Calculated properties

At the DFT (PBEsol) level, CoNi2Cu2 (R3m) (at 5 GPa) shows a net magnetic moment μ of 0.43 μB/atom.

According to r2SCAN+rVV10, Mg2CeLa (Fm-3m) (+0.5% biaxial strain in the (001) plane) has a net magnetic moment μ of 0.28 μB/atom.

According to r2SCAN meta-GGA, Li2Ni2MnO6 (No. 5) has a net magnetic moment μ of 0.45 μB/atom.

According to r2SCAN meta-GGA, HgFeF5 (No. 15) has a net magnetic moment μ of 0.00 μB/atom.

At the LDA (VWN) level, KCrH3 (No. 221) shows a net magnetic moment μ of 0.80 μB/atom.

At the BLYP level, cubic perovskite KMnF3 (Pm-3m) (+1% biaxial strain in the (001) plane) shows a net magnetic moment μ of 0.00 μB/atom.

According to WC, NiFe (P4/nmm) (+1% biaxial strain in the (110) plane) has a net magnetic moment μ of 1.54 μB/atom. Experimentally, unstrained Fe0.5Ni0.5 (alloy, Fm-3m) has a saturation moment per atom of 1.56 μB (single crystal, 300 K, disordered, volume magnetization).

According to r2SCAN0, eskolaite (Cr2O3) (-3% biaxial strain in the (0001) plane) has a net magnetic moment μ of 0.00 μB/atom.

At the DFT (PBE) level, WTi2VO8 (No. 21) (+2.4% uniaxial strain along [010]) shows a net magnetic moment μ of 0.22 μB/atom.

At the HSEsol level, VSnAs2Cl2 (No. 10) shows a net magnetic moment μ of 0.24 μB/atom.

At the r2SCAN meta-GGA level, cubic Laves phase GdPt2 shows a net magnetic moment μ of 0.00 μB/atom. In experiments on GdPt2 (Fd-3m), the net moment is 2.33 μB/atom (roughly, by magnetic measurements).

According to DFT (PBE), Hf2Nb2CrN5 (No. 139) (+2.4% biaxial strain in the (001) plane) has a net magnetic moment μ of 0.21 μB/atom.